DFT results

double perovskite YNaCs2Br6 by DFT (r2SCAN) => ρ_calc 3.91 g/cm3, E_compound − E_competing phases -14 meV per atom, cohesive energy 3.56 eV per atom [observed: YNaCs2Br6 (Fm-3m): density = 3.9 g/cm³ (Ce-doped)]
rhombohedral Pb2SrTeO6 (No. 148) by hybrid DFT (HSE06) => theoretical minimum vertical gap between the valence and conduction bands 4.34 eV
orthorhombic SrCs2Br2Cl2 (No. 24) by r²SCAN+rVV10 => ΔEf -2.35 eV per atom
rhombohedral Mg5As3H (No. 160) by r²SCAN+rVV10 => cell volume per atom 25.8 Å3/atom
tetragonal MnMg2N2 (No. 139) by r²SCAN+rVV10 => maximum magnetic moment on an individual atom 3.52 μB, magnetisation μ0M 0.00 T, ferromagnetic stabilization energy relative to the lowest competing magnetic order -148 meV per magnetic atom
orthorhombic MoLiF4 (No. 65) by hybrid DFT (HSE06) => cell volume per atom 12.1 Å3/atom
trigonal GaInSrH2 (No. 156) by DFT (r2SCAN) => shear modulus G 36 GPa, elastic modulus (E) 85 GPa
tetragonal ZnBa3ON2 (No. 123) by an optimally tuned hybrid (PBE-based, with a spin-orbit correction) => theoretical Eg,dir − Eg,fund (OT hybrid functional) 0.00 eV
Cs2Sr2(O2)3 (P63/m) by DFT (r2SCAN) => magnetic moment per atom 0.00 Bohr magnetons per atom
orthorhombic AlNiNb (No. 63) by DFT (r2SCAN) => ρ_calc 7.04 g/cm3, E_compound − E_competing phases -9 meV per atom, cohesive energy 5.39 eV per atom, total density of states (TDOS) at EF 0.66 per eV per atom
tetragonal PuB2C2 (No. 127) by DFT (r2SCAN) => ΔEf -0.44 eV per atom
rhombohedral CsSnI3 (cesium tin iodide) (No. 166) by r²SCAN+rVV10 => cell volume per atom 46.0 Å3/atom [observed: CsSnI3 (Pnma): volume = 43.59 Å³/atom (300 K, diffraction)]
cubic Co4B6O13 (No. 217) by r²SCAN+U => ρ_calc 4.02 g/cm3, E_compound − E_competing phases -50 meV per atom
monoclinic VLiO2F2 (No. 14) by r²SCAN+U => ρ_calc 3.44 g/cm3, E_compound − E_competing phases -4 meV per atom
La8Se7 (Fm-3m) by DFT (r2SCAN) => magnetic moment per atom 0.00 Bohr magnetons per atom
trigonal V4LiS8 (No. 164) by DFT (PBEsol) => magnetic moment per atom 0.00 Bohr magnetons per atom
monoclinic AlCoCe (No. 12) by DFT (r2SCAN) => ρ_calc 6.79 g/cm3, cohesive energy 4.56 eV per atom, total density of states (TDOS) at EF 0.70 per eV per atom
monoclinic Al2Mg2SbN5 (No. 4) by r²SCAN+rVV10 => magnetic moment per atom 0.00 Bohr magnetons per atom
Ca3BiI3 (Pm-3m) by DFT (PBE) => magnetic moment per atom 0.00 Bohr magnetons per atom
Gd4Fe9Co5 (R-3m) by DFT (PBE) => maximum magnetic moment on an individual atom 7.25 μB, magnetisation μ0M 0.08 T, absolute value of the spin polarization at EF 55 %, ferromagnetic stabilization energy relative to the lowest competing magnetic order -63 meV per magnetic atom
monoclinic MoCrNa2S4 (No. 13) by DFT (r2SCAN) => theoretical minimum vertical gap between the valence and conduction bands 1.18 eV
orthorhombic MoCeO3 (No. 62) by r²SCAN+U (remark: the magnetic order is undecided) => magnetic moment per atom 0.20 Bohr magnetons per atom
cubic MnBa2Cl6 (No. 225) by DFT (PBE) => ρ_calc 3.79 g/cm3, E_compound − E_competing phases 104 meV per atom, cohesive energy 3.83 eV per atom
RbKAu2Te2 (Amm2) by r²SCAN+rVV10 => theoretical energy gap 1.98 eV